compound, symmetry, case, theory, remark, electron effective mass [mₑ], observed
H3AlO3, P212121, +1% biaxial strain in the (001) plane, DFT (LDA), -, 0.43, -
Na2TaNbO6, R-3, -, DFT-PBEsol, doubtful, 0.46, -
Al₃As₇Ga₄, R3m, -, DFT-PBEsol, -, 0.06, -
O₆PbSc₂Zr, R32, under 4 GPa, DFT-PBEsol, -, 0.72, -
HfO2, Pca21, -, DFT-PBEsol, -, 1.95, -
ordered W₀.₅Mo₀.₅Te₂, -, "nanosheet, +1.6% equibiaxial in-plane strain", DFT (r2SCAN), -, 0.36, -
gallium(II) sulfide, P6̄m2, -, PBE+D3(BJ), -, 0.47, -
HfO₆Sr₂Ti, P4/mmm, under 12 GPa, DFT-PBEsol, doubtful, 0.61, -
ordered Ga₀.₅Al₀.₅N, Pm, "biaxial ε_∥ = +2.4%, (010) plane", DFT-PBEsol, -, 0.23, -
CdMg₃O₆Zn₂, Pm, -, mBJ, -, 0.40, -
Mg₂O₆SiSn, Cc, -, DFT-PBEsol, -, 0.39, -
BaO₆PbTi₂, I4mm, "biaxial ε_∥ = +1.6%, (001) plane", DFT (LDA), doubtful, 0.68, -
S₃SbTl₃, R3m, +2.25% shear deformation between [0001] and [11̄00], DFT (r2SCAN), "doubtful: the k-points may have missed a band edge, or a crossing of bands", 0.39, "unstrained S3SbTl3 (R3m): electron mass = 0.12 m_e (10 K, from exciton line shapes in wavelength-modulated reflection)"
KLaO₆Ti₂, Amm2, -, DFT-PBEsol, doubtful, 0.61, -
HfSn2SiO8, C2/m, -, DFT-PBE, -, 0.29, -
STeW, R3m, under 4 GPa, PBE+D3(BJ), -, 0.38, -
AlIn₂N₃, P3̄m1, -, DFT-PBEsol, -, 0.14, -
YGaAl2N4, P-42m, -, WC, -, 0.23, -
yttrium orthoaluminate, Imma, -0.75% uniaxial strain parallel to [001], DFT-PBEsol, -, 0.77, -
lead selenide, -, "nanosheet, +1.2% equibiaxial in-plane strain", DFT-PBEsol, -, 0.12, -
PZT 50/50, Pmm2, "biaxial ε_∥ = +1%, (001) plane", LDA+U, -, 0.32, -
Ga4PAs3, R3m, -1.5% uniaxial strain along [0001], PW91, -, 0.04, "GaP0.25As0.75 (alloy, F-43m): electron mass = 0.15 m_e (5.7e+18 carriers per cm³, 300 K, n-type, reflectivity and Faraday rotation)"
Pb₆SSe₄Te, P6̄m2, -, DFT (LDA), -, 0.24, -
β-germanium nitride, -, -, BLYP, -, 0.22, -
AlGaIn₂Mg₂O₈, Pm, +2% uniaxial strain parallel to [001], DFT-PBE, -, 0.27, -
CdHg₂Te₄Zn, Pmm2, -, LAK, -, 0.04, -
Ga2AlN3, Immm, -, DFT-PBEsol, -, 0.29, -
α-quartz SiO2, P3221, at 1.5 GPa, DFT-PBE, -, 0.50, "SiO2 (amorphous): electron mass = 0.5 m_e (film, tunnelling effective mass, thermally grown thin oxide, Fowler-Nordheim tunnelling)"
Mo₄S₆SeTe, P3m1, -, PBE+D3(BJ), doubtful: the gap is so narrow that the bands may be inverted, 0.64, -
BST50, P4mm, "biaxial ε_∥ = -1.5%, (001) plane", DFT-PBEsol, doubtful, 0.57, -
ordered MoTe₀.₅S₁.₅, Cm, +3% uniaxial strain parallel to [001], DFT (LDA), "doubtful: the k-points may have missed a band edge, or a crossing of bands", 0.61, -
B₂CaO₆Pt, R3̄, "(101̄0) in-plane biaxial strain of +1.5%, no out-of-plane cell relaxation", PW91, doubtful, 2.94, -